Sc3GaO6 in R-3 / HSE / atomic volume 11.3 Å³ per atom
CaAuIn in Pnma, no. 62 / r²SCAN / atomic volume 23.9 Å³ per atom; vs measured: volume 23.72 Å³/atom (diffraction)